formula & symmetry & functional & cell volume per atom [Å^3/atom] & measured \\
\hline
SiP2O7 & P63/m & r²SCAN & 12 & SiP2O7 (P21/c): volume 10.88 Å³/atom (diffraction) \\
MgRh6As4 & No. 187 & r²SCAN & 15 & volume 15.03 Å³/atom (diffraction) \\